Simulation summary

anatase TiO2, -2.4% uniaxial strain along [001] by DFT-PBEsol -> theoretical bandgap 1.99 eV [experiment: unstrained TiO2 (anatase, I41/amd): band gap = 3.2 eV]
Mn-Co-Ni compound MnCoNi6 [P4/mmm] by DFT (LDA) -> net magnetic moment μ 1.07 μB per atom
HfSiC2 [P3m1], on the lattice of TiSiC2 by WC -> m_h* (harmonic average over directions) 1.645 m_0
matlockite (PbFCl) [P4/nmm], at 4 GPa by DFT-PBEsol -> cell volume per atom 19.4 Å^3/atom [experiment: PbFCl (P4/nmm) at ambient pressure: volume = 20.31 Å³/atom (diffraction)]
stishovite (SiO2) [P4_2/mnm], +1.2% uniaxial strain along [110] by DFT-PBE -> cell volume per atom 8.1 Å^3/atom [experiment: unstrained SiO2 (P42/mnm): volume = 7.75 Å³/atom (diffraction)]
SrCeO3 [P3m1], -3% biaxial strain in the (0001) plane by DFT (r2SCAN) (remark: doubtful) -> m_h* (harmonic average over directions) 3.521 m_0
Sb2FeGaO6 [R3], -2% biaxial strain in the (0001) plane by DFT-PBEsol -> out-of-plane strain normal to (0001) 0.740 %
VSSe [P-6m2], -2% biaxial strain in the (0001) plane by PBE+D3(BJ) -> cell volume per atom 17.3 Å^3/atom
rhodium silicide RhSi [P2_1/c], -0.75% biaxial strain in the (001) plane by PET-OMAD-S (machine-learned potential) -> strain energy 1.549 meV per atom, average of the two in-plane principal stresses (tension taken as positive) -2.563 GPa
Fe-Co-Pt compound Fe2Co3Pt3 [R-3m] by PW91 (remark: doubtful: it includes the strain energy of another functional's geometry) -> ΔH_f -0.03 eV/atom
InBSb2 [P-4m2], +1% biaxial strain in the (001) plane by PET-OMAD-S (machine-learned potential) -> min. optical phonon freq. at Γ (imag. as negative) 72.19 cm^-1
scandium ruthenium nickel carbide Sc2Ru3Ni3C2 [P-4m2] by DFT (r2SCAN) -> ΔH_f -0.32 eV/atom
Y3PbC [Pm-3m] by DFT-PBE -> ΔH_f -0.61 eV/atom
W2S3Se [P3m1], at 3 GPa by PBE+D3(BJ) -> total (electronic + ionic) dielectric constant 12.9
Hg2Zn4Se3Te3 [P3m1], +4.5% shear strain between [11-20] and [0001] by Stillinger-Weber (force field) -> strain energy 3.474 meV per atom, shear stress 0.915 GPa
ZrPtSe4 [P-3m1], +0.8% biaxial strain in the (0001) plane by PBE+D3(BJ) -> lattice parameter along the a axis 3.759 angstrom, lattice parameter c 11.02 angstrom, density 7.416 g/cm³, mean NN distance 2.608 angstrom, shortest Pt–neighbor distance in the first coordination shell 2.521 angstrom, first-shell Pt bond distance (max.) 2.521 angstrom
PtMoSe2Te2 [P3m1] by rev-vdW-DF2 -> density of states within about 0.2 eV of the Fermi energy 0.499 states/eV per atom
zinc-blende CdTe by PBE+D4 -> ΔH_f -0.37 eV/atom [experiment: formation enthalpy = -92.5 kJ/mol, or -0.479 eV/atom (single crystal, 298 K)]
scandium gallium aluminum oxide ScGa2AlO6 [Cm] by RPBE -> effective mass of electrons 0.37 m_0
Sn2FeTaO6 [Fm-3m] by WC (remark: not the ground state) -> largest local spin magnetic moment μ_spin 3.981 Bohr magnetons
θ-TaN, -3% biaxial strain in the (0001) plane by DFT-PBE -> cell volume per atom 10.3 Å^3/atom [experiment: unstrained TaN (P-6m2): volume = 10.78 Å³/atom (diffraction)]
PbSnSSe [P4/mmm], +2% uniaxial strain along [110], other dimensions held by PET-OMat-S (machine-learned potential) (remark: without LO-TO splitting) -> highest Γ-point phonon frequency 94 cm^-1
InGaPSb [P3m1], on the lattice of InGaAsSb by DFT-PBE -> C44 22.75 GPa
tantalum manganese aluminum arsenide TaMn6Al3As3 [P-6m2], -3.6% biaxial strain in the (0001) plane, other dimensions held by DFT-PBEsol -> mean NN distance 2.454 angstrom, shortest Ta–neighbor distance in the first coordination shell 2.707 angstrom, first-shell Ta bond distance (max.) 3.124 angstrom
Sn7C4Ge3 [R3m], at 3 GPa by DFT-PBEsol -> lattice parameter along the a axis 3.434 angstrom, lattice parameter c 81.02 angstrom, density 6.603 g/cm³, mean NN distance 2.323 angstrom, d_avg (Sn site to first-shell neighbours) 2.300 angstrom
rock-salt YSb, at 3 GPa by MACE-MPA-0 (machine-learned potential) -> cell volume per atom 28.7 Å^3/atom [experiment: YSb (Fm-3m) at ambient pressure: volume = 29.28 Å³/atom (diffraction)]
Ni3Sn4 [C2/m] by rSCAN -> density of states within about 0.2 eV of the Fermi energy 0.370 states/eV per atom
Ta6CN2 [P312], +0.8% biaxial strain in the (10-10) plane by r2SCAN+rVV10 -> density of states within about 0.2 eV of the Fermi energy 0.288 states/eV per atom
Li-Zn-Tl compound LiZn2Tl [I4/mmm] by DFT-PBEsol -> density of states within about 0.2 eV of the Fermi energy 0.323 states/eV per atom, average v_F 10.92 10⁵ m/s
rutile-type RuO2, -2.4% biaxial strain in the (001) plane by DFT-PBEsol -> density of states within about 0.2 eV of the Fermi energy 0.519 states/eV per atom, strain energy 17.62 meV per atom, average of the two in-plane principal stresses (tension taken as positive) -11.53 GPa
2H-WSe2 [P63/mmc], +1% biaxial strain in the (0001) plane by GFN1-xTB (tight binding) -> min. optical phonon freq. at Γ (imag. as negative) 21.52 cm^-1
cadmium nickel oxide CdNiO2 [R-3m], on the lattice of MgNiO2 by DFT-PBE -> net magnetic moment μ 0.50 μB per atom